Calculated properties

formula & symmetry & case & measured & method & calculated direct band gap [eV] \\
\hline
gallium(II) sulfide & P-6m2, no. 187 & freestanding sheet, 1 layer & bulk GaS (P63/mmc): smallest direct gap 2.92 eV (modulated reflectance at room temperature) & HSE06@PBE & 3.696 \\
fluorite calcium fluoride (111) & - & 9.4 Å film & bulk CaF2 (fluorite, Fm-3m): smallest direct gap 11.7 eV (single crystal, Γ15-Γ1 interband transition, above exciton peak, reflection spectra) & DFT-PBEsol & 7.009 \\